Crystal & Symmetry & expt. & Method & V/N [Å³/atom] \\
\hline
RbCoO$_{2}$ & P4/nmm & - & r2SCAN+U+rVV10 & 15.1 \\
Mg$_{3}$BiN & Pm$\bar{3}$m & - & r2SCAN & 17.0 \\
La$_{2}$Ti$_{2}$Ge$_{2}$O$_{11}$ & C2/m & - & r2SCAN & 11.6 \\
Rb$_{2}$BaS$_{2}$ & P$\bar{3}$m1 & - & r2SCAN & 35.5 \\
K$_{2}$P$_{3}$ & Fddd & - & r2SCAN+rVV10 & 28.0 \\
PdSiS & Pca21 & - & r2SCAN & 16.4 \\
ZnMoO$_{4}$ & I$\bar{4}$ & ZnMoO4 (P-1): volume = 14.27 Å³/atom (diffraction) & r2SCAN & 24.9 \\
LiTaO$_{2}$ & P6$_{3}$/mmc & - & r2SCANh & 9.4 \\
Li$_{4}$(B$_{12}$H$_{12}$)Cl$_{2}$ & R$\bar{3}$ & - & r2SCAN+rVV10 & 10.6 \\
LuY$_{2}$O$_{4}$F & R$\bar{3}$m & - & HSE06 & 13.7 \\
Cs$_{2}$HgSn & P$\bar{6}$2m & - & r2SCAN+rVV10 & 48.5 \\
Y$_{2}$Ir$_{3}$Ge$_{5}$ & Ibam & - & r2SCAN & 17.9 \\
LiFeCr$_{2}$O$_{7}$ & C2 & - & r2SCAN+U & 11.5 \\
RbGeClF$_{2}$ & P2$_{1}$/m & - & r2SCAN+rVV10 & 22.6 \\
Li2ZrTeO6 & R3 & volume = 10.70 Å³/atom (diffraction) & r2SCAN & 10.7 \\
PbFeO3 & Pnma & - & r2SCAN+U & 11.9 \\
LiPdMoF$_{6}$ & P4$_{2}$nm & - & r2SCAN+U & 12.7 \\
LiMg$_{2}$CoO$_{4}$ & R$\bar{3}$m & - & r2SCAN+U & 9.2 \\
Zr$_{3}$Cu$_{8}$P$_{7}$ & R$\bar{3}$m & - & r2SCAN & 15.1 \\
Rb$_{2}$CrCl$_{4}$ & I4/mmm & volume = 29.78 Å³/atom (diffraction) & r2SCAN+U+rVV10 & 28.2 \\
CaNi$_{5}$Ge$_{3}$ & Cmcm & - & r2SCAN & 14.5 \\
B2O3 & Fmm2 & B2O3 (P3121): volume = 9.05 Å³/atom (diffraction) & HSE06 & 12.1 \\
tetragonal perovskite CsPbCl$_{3}$ & P4/mbm & CsPbCl3 (Pm-3m): volume = 35.22 Å³/atom (diffraction) & r2SCAN+rVV10 & 34.7 \\
Ca2FeSeCl4 & P-1 & - & r2SCAN+U+rVV10 & 26.7 \\